Calculations on ordered SrBiO2Br0.5Cl0.5 [#38] (-2.25% biaxial strain in the (001) plane) with PBEsol yield a hole mass (harmonic mean over directions) of 2.507 m_e.

With PBE, we obtain for MgPb2S2Se [Imm2] (+1% biaxial strain in the (100) plane) (remark: doubtful) a hole mass (harmonic mean over directions) of 0.346 m_e.

Calculations on Al2GeNi9 [#123] (+1.5% biaxial strain in the (100) plane) with SevenNet-l3i5 (machine-learned potential) yield an energy relative to the unstrained cell of 3.003 meV/atom and a mean in-plane stress, positive in tension of 2.745 GPa.

Calculations on ordered Ba0.5Sr0.5TiO3 [#225] with MACE-MPA-0+D3(BJ) (machine-learned potential) yield a longitudinal speed of sound in a polycrystal of 7.743 km/s, a transverse speed of sound in a polycrystal of 4.526 km/s and an elastic Debye temperature of 644.5 K.

Calculations on Ga6PN5 [P31m] (+1.5% biaxial strain in the (0001) plane) with r2SCAN yield a mean electronic relative permittivity of 6.514.

With PBEsol, we obtain for ordered Ge0.1Si0.9 [#82] (remark: without LO-TO splitting) a highest zone-center phonon of 502 cm⁻¹.

With r2SCAN, we obtain for KLaO6Zr2 [#121] (-3.6% biaxial strain in the (001) plane) a hole mass (harmonic mean over directions) of 1.335 m_e, an energy relative to the unstrained cell of 35.84 meV/atom and a mean in-plane stress, positive in tension of -11.66 GPa.

With PET-OMAD-S (machine-learned potential), we obtain for indium monobismuthide [#129] (+1% biaxial strain in the (001) plane) a volume of 29.2 Å³ per atom. Experiment gives unstrained InBi (P4/nmm) a volume of 29.88 Å³/atom (diffraction).

Calculations on Se4VZr [#123] with PBE (remark: doubtful: it includes the strain energy of another functional's geometry) yield a formation energy of -0.69 eV per atom.

With r2SCAN, we obtain for Ag2Cu2FP [#99] a calculated band gap of 0.28 eV.

Calculations on In2LiPd [#225] with PET-MAD-S 1.6 (machine-learned potential) yield a formation energy of -0.52 eV per atom.

With PBEsol, we obtain for tantalum(V) oxide [#59] (-1.5% biaxial strain in the (100) plane) a longest distance from Ta to its first shell of neighbours of 2.174 Å and a strain normal to the (100) plane of 1.058 %.